DFT results

We ran EDIP (force field) on hexagonal diamond Si [P63/mmc] (+0.75% biaxial strain in the (0001) plane) and found that its volume is 20.2 Å³/atom. As measured, unstrained Si (Fd-3m) has a volume of 20.02 Å³/atom (300 K, diffraction). When IBr3 [P-1] is calculated with r2SCAN+D3(BJ), the volume is 35.0 Å³/atom. We ran GGA-PBEsol on Ti₃Pt [Pm-3n] (pressure: 4.5 GPa) and found that its volume is 15.1 Å³/atom. In the lab, Ti3Pt (Pm-3n) at ambient pressure shows a volume of 15.91 Å³/atom (diffraction). When cubic AlN [F-43m] (+1.5% uniaxial deformation along [001]) is calculated with GGA-PBEsol, the volume is 10.5 Å³/atom. Measurements on unstrained AlN (P63mc) find a volume of 10.43 Å³/atom (diffraction). When orthorhombic tridymite (SiO2) [C2221] (+1% biaxial strain in the (100) plane) is calculated with non-SCC DFTB (tight binding), the volume is 14.3 Å³/atom. In experiments on unstrained SiO2 (C2221), the volume is 15.08 Å³/atom (diffraction). We ran optB88-vdW on Ca₂CuPtN [P4/mmm] and found that its volume is 17.8 Å³/atom. When Ta₂WSi₂ [P4/mbm] is calculated with mBEEF, the volume is 14.8 Å³/atom. We ran HISS on Cu₂HgSnS₃Te [Cm] and found that its volume is 23.3 Å³/atom.